Computed values

crystal & space group & system & theory & remark & result & lab value \\
\hline
In3Al2Sb2As3 & R3m & -1% uniaxial strain along [1-100] & DFT (PBEsol) & - & lowest ω$_{opt}$(Γ) (< 0 if imaginary) 27.83 cm-1 & - \\
Sn$_7$S$_5$Se$_2$ & R$\bar{3}$m & - & rMS-RPBEl & - & average volume per atom 25.6 Å3/atom & - \\
Na$_2$ZrBr$_6$ & Fm$\bar{3}$m & - & r²SCAN+D3(BJ) & - & lowest ω$_{opt}$(Γ) (< 0 if imaginary) -73.61 cm-1; mean high-frequency relative permittivity 3.492; polarization-averaged long-wavelength refractive index 1.869; birefringence (n$_e$ − n$_o$) 0.000 & - \\
SrNiSi & P4/nmm & (001) in-plane biaxial strain of +0.5% & DFT (r2SCAN) & without LO-TO splitting & maximum zone-center phonon frequency (no LO-TO splitting) 355 cm-1 & - \\
TiSiC$_2$ & R3m & - & DFT (r2SCAN) & doubtful & reciprocal of the direction-averaged inverse hole effective mass 0.768 mₑ & - \\
Ca$_6$Se$_3$TeS$_2$ & C2/m & - & HLE16 & - & theoretical min. direct gap 2.858 eV & - \\
Hf$_2$Ti$_2$O & P4/mmm & constrained to the Hf$_2$Zr$_2$O lattice & hybrid DFT (HSE06) & - & theoretical band gap 0.00 eV & - \\
chalcopyrite MgSiAs2 & I-42d & +0.8% biaxial strain in the (100) plane & WC & - & theoretical min. direct gap 1.151 eV & unstrained MgSiAs2 (I-42d): optical gap = 1.83 eV (at an unstated temperature) \\
AgTlTe & Pnma & - & B1WC & - & theoretical band gap 1.29 eV & - \\
ordered Cd$_{0.25}$Zn$_{0.75}$O & P$\bar{4}$m2 & - & DFT (LDA) & - & E$_f$ -1.56 eV per atom & - \\
Na$_2$LaBiTe$_3$S & Pm & - & OFR2 & - & energy relative to the composition-weighted average of Na$_2$LaBiTe$_4$ and Na$_2$LaBiS$_4$ in their P2/m forms 6.024 meV per atom & - \\
Rb$_2$CdZnSb$_2$ & P$\bar{6}$m2 & - & PET-MAD-S 1.6+D3(BJ) (machine-learned potential) & without LO-TO splitting & maximum zone-center phonon frequency (no LO-TO splitting) 192 cm-1 & - \\
Cd$_2$Hg$_2$ZnSe$_5$ & Cm & (001) in-plane biaxial strain of -0.75% & hybrid DFT (HSE06) & - & theoretical band gap 0.83 eV & - \\
ScTa$_5$ & Cmmm & - & PET-OMAD-S (machine-learned potential) & - & Voigt–Reuss–Hill shear modulus 27.95 GPa; polycrystalline Young's modulus (Hill) 78.82 GPa; Hill-averaged Poisson ratio 0.410; isotropic aggregate V$_P$ 3.552 km/s; transverse elastic wave velocity in the polycrystal 1.388 km/s; θ$_D$ from the mean sound velocity 178.4 K & - \\
FeMo$_2$Mn & F$\bar{4}$3m & - & hybrid DFT (HSE06) & - & theoretical band gap 0.00 eV & - \\
CaMoSe4 & I41/a, No. 88 & using the SrMoSe4 cell parameters & DFT (r2SCAN) & - & lowest ω$_{opt}$(Γ) (< 0 if imaginary) 22.52 cm-1 & - \\
K$_2$SeI$_4$ & I4/mmm & - & DFT (PBEsol) & - & reciprocal of the direction-averaged inverse hole effective mass 2.651 mₑ; Voigt–Reuss–Hill shear modulus 5.26 GPa; polycrystalline Young's modulus (Hill) 13.38 GPa; C$_{11}$ 24.65 GPa; C$_{12}$ 4.88 GPa & - \\
Ba$_8$P$_4$SO & C2/m & - & r²SCAN+D3(BJ)-ATM & - & E$_f$ -1.57 eV per atom & - \\
Fe$_9$Ge & C2/m & pressurized to 20 GPa & PBEsol+DMFT & - & maximum PM-phase persistent d-shell moment 2.080 μ_B; maximum instantaneous local moment of a d shell 2.454 μ_B & - \\
Hg$_6$BeS$_2$Se$_5$ & R3m & - & DFT (r2SCAN) & - & theoretical density 7.423 g cm⁻³; avg. NN distance r$_{NN}$ 2.522 angstrom; unit cell dimension a 4.204 angstrom; c 73.29 angstrom; mean distance d$_{avg}$ of the 4 nearest atoms from the Be site 2.419 angstrom & - \\
MgBeZn4Se2Te4 & Cm & - & DFT (PBEsol) & - & theoretical band gap 1.56 eV & - \\
ScInW$_2$N$_6$ & Pm & (100) in-plane biaxial strain of -3% & hybrid DFT (HSE06) & - & longest In bond length in the first coordination shell 2.467 angstrom; lattice strain perpendicular to the (100) planes 3.609 % & - \\
La$_2$Fe$_2$AlSiC & Cm & - & PET-OMat-S (machine-learned potential) & - & bulk modulus B 78 GPa & - \\
orthorhombic tridymite (SiO2) & C2221 & -3% uniaxial strain along [001] & PBEsol0 & - & theoretical min. direct gap 8.226 eV & unstrained SiO2 (P42/mnm): optical gap = 8.75 eV (single crystal, 290 K, optical absorption threshold) \\